We ran SevenNet-0 (machine-learned potential) on MgCdZn2O4 in Pm and found that its bulk modulus is 116 GPa.
When ordered SrTe0.25S0.75 in Pm-3m, no. 221 is calculated with MACE-MPA-0 (machine-learned potential), the bulk modulus is 43 GPa.
We ran PET-OMat-S (machine-learned potential) on Hf3C2N in Immm, no. 71 and found that its bulk modulus is 247 GPa.
We ran SevenNet-l3i5 (machine-learned potential) on RuIrO4 in Cmmm, no. 65 and found that its bulk modulus is 256 GPa.
We ran r2SCAN on Zn3CdS3Se in Amm2 and found that its bulk modulus is 69 GPa.
When Cd2BeSSe2 in Imm2, no. 44 is calculated with PET-OMat-S (machine-learned potential), the bulk modulus is 54 GPa.
When GaNi2As in Pmn2_1, no. 31 is calculated with PET-OMat-S (machine-learned potential), the bulk modulus is 129 GPa.
We ran EAM (force field) on AlCuTi2 in Pmmm, no. 47 (remark: doubtful: it relaxed to a cell whose proportions differ from the given one's by over 8%) and found that its bulk modulus is 102 GPa.
When GaInS3 in R3c, no. 161 is calculated with LDA, the bulk modulus is 93 GPa.
We ran PBE on ordered Mg0.5Hg0.25Zn0.25Te in R3m, no. 160 and found that its bulk modulus is 36 GPa.
We ran PBE on ordered AgAl0.5Ga0.5Te2 in I-4, no. 82 and found that its bulk modulus is 42 GPa.
We ran LDA on ReMo3 in P4/mmm, no. 123 and found that its bulk modulus is 324 GPa.
Experiment gives Se (P3121) a bulk modulus of 8.3 GPa (298 K). When Se in Pm-3m is calculated with PBEsol, the bulk modulus is 83 GPa.
When CuAu-ordered GaAs0.5P0.5 is calculated with PBE, the bulk modulus is 68 GPa.
When ordered CuIn0.5Al0.5O2 in P-3m1, no. 164 is calculated with PBEsol, the bulk modulus is 156 GPa.
When ordered Sc0.8In0.2N in C2/m, no. 12 is calculated with PBEsol, the bulk modulus is 205 GPa.
When YCu (Pm-3m) is measured, the bulk modulus is 70.1 GPa (single crystal, from measured single-crystal elastic constants). We ran PBEsol on YCu in Pm-3m and found that its bulk modulus is 79 GPa.
When Cs4Ba5Na3 in Amm2 is calculated with MACE-MPA-0 (machine-learned potential), the bulk modulus is 5 GPa.
When ordered Al0.25In0.75P0.5As0.25Sb0.25 in Pm, no. 6 is calculated with PET-OMat-S+D3(BJ) (machine-learned potential), the bulk modulus is 57 GPa.
When GaBaO2F in P4/mmm, no. 123 is calculated with r2SCAN+rVV10, the bulk modulus is 147 GPa.
When Ni2Pt3CoFe2 in Fmm2, no. 42 is calculated with EAM (force field), the bulk modulus is 214 GPa.
We ran PET-OMAD-S (machine-learned potential) on SnPb3Ge4 in I-42m and found that its bulk modulus is 43 GPa.
When ordered Si0.5Sn0.375Ge0.125 in Pm, no. 6 is calculated with GFN1-xTB (tight binding), the bulk modulus is 67 GPa.
When ordered PbTe0.75S0.25 in Pm-3m, no. 221 is calculated with PBE, the bulk modulus is 41 GPa.
When Zn6Te2S3Se in Pmm2, no. 25 is calculated with PET-OMAD-S (machine-learned potential), the bulk modulus is 63 GPa.
When InMo3Te3 in P6_3/m, no. 176 is calculated with PBE, the bulk modulus is 33 GPa.
When Mg2PbS3O12 in P6_3/m, no. 176 is calculated with SevenNet-l3i5 (machine-learned potential), the bulk modulus is 41 GPa.
We ran PET-MAD-S 1.6 (machine-learned potential) on Ga4AsN3 in P-43m, no. 215 and found that its bulk modulus is 138 GPa.
When Ga3Al3Sb3BiAs2 in Cm is calculated with PET-MAD-S 1.6 (machine-learned potential), the bulk modulus is 54 GPa.
We ran PBE+D3(BJ) on NbSeSBr2 in Cm, no. 8 and found that its bulk modulus is 26 GPa.
When ordered AgTa0.5Nb0.5O3 in R3, no. 146 is calculated with SevenNet-l3i5 (machine-learned potential), the bulk modulus is 128 GPa.
When WVO4 in Cmmm is calculated with PET-OMat-S (machine-learned potential) (remark: doubtful: it relaxed to a cell whose proportions differ from the given one's by over 8%), the bulk modulus is 211 GPa.